Q: What does HSE06 give for MoP (space group P-6m2)?
A: The average volume per atom is 14.1 Å³ per atom.
In experiments on it, the volume is 14.35 Å³/atom (diffraction).

Task: estimate the PET-OMat-S (machine-learned potential) result for trigonal Al₃Cu₄PtNi₂ (space group P3m1, #156).
Answer: average volume per atom 14.2 Å³ per atom

Q: What does rev-vdW-DF2 give for CdI2-type hafnium ditelluride ([11-20] axis strained uniaxially by +1.6%)?
A: The average volume per atom is 30.1 Å³ per atom.

Task: estimate the PET-OMat-S (machine-learned potential) result for cubic Co₃RhP (space group Pm-3m, #221).
Answer: average volume per atom 13.7 Å³ per atom

Q: What does MACE-MPA-0 (machine-learned potential) give for Cu6SnMoS8 (space group F-43m)?
A: The average volume per atom is 20.1 Å³ per atom.

Task: estimate the PET-OMAD-S (machine-learned potential) result for orthorhombic NiCoZr₂ (space group Amm2, #38) ([001] axis strained uniaxially by -2%).
Answer: average volume per atom 15.8 Å³ per atom

Q: What does EAM (force field) give for tetragonal Ag₅Ti₂ (space group I4/mmm, #139)?
A: The average volume per atom is 17.4 Å³ per atom.

Q: What does MACE-MPA-0 (machine-learned potential) give for tetragonal Hf₄Ba₅Te₁₃ (space group I4/mmm, #139)?
A: The average volume per atom is 36.4 Å³ per atom.

Task: estimate the r2SCAN result for AlAsS2 (space group P2/c).
Answer: average volume per atom 19.4 Å³ per atom

Task: estimate the SevenNet-0 (machine-learned potential) result for tetragonal Mn₂HfAs₂ (space group I4/mmm, #139) (remark: doubtful: it relaxed to a cell whose proportions differ from the given one's by over 8%).
Answer: average volume per atom 15.2 Å³ per atom

Q: What does PET-OMat-S (machine-learned potential) give for tetragonal Al₉NiRu₂Ti₄ (space group P4mm, #99) ([001] axis strained uniaxially by +1%)?
A: The average volume per atom is 15.0 Å³ per atom.

Task: estimate the OFR2 result for trigonal Sn₂In₃Co₄Sb (space group P3m1, #156).
Answer: average volume per atom 18.1 Å³ per atom

Q: What does r²SCAN+D3(BJ) give for trigonal Re₃Se₄Te₂ (space group P3m1, #156) (3 GPa)?
A: The average volume per atom is 21.4 Å³ per atom.

Q: What does r2SCAN give for cubic AgPd₄La (space group F-43m, #216)?
A: The average volume per atom is 18.4 Å³ per atom.

Task: estimate the SevenNet-l3i5 (machine-learned potential) result for cubic Ru₃HfC (space group Pm-3m, #221) (biaxially strained by -1.6% in the (110) plane).
Answer: average volume per atom 13.5 Å³ per atom

Q: What does SevenNet-l3i5 (machine-learned potential) give for tetragonal PbO₂ (lead dioxide) (space group I4₁/amd, #141)?
A: The average volume per atom is 16.8 Å³ per atom.
As measured, PbO2 (P42/mnm) has a volume of 13.88 Å³/atom (diffraction).